Calculated properties

orthorhombic AgAlSe2 (silver aluminum diselenide) [No. 43] by DFT-HSE06 => volume 25 Å³/atom; vs measured: AgAlSe2 (I-42d): volume = 23.83 Å³/atom (diffraction)
triclinic Fe2CoPt5Ni4 [No. 1] by MACE-MPA-0 (machine-learned potential) => volume 13 Å³/atom
orthorhombic Rh7Ge [No. 25] by MACE-MPA-0 (machine-learned potential) => volume 14 Å³/atom
SrIrCoB2 [I-4m2] by DFT-r2SCAN => volume 15 Å³/atom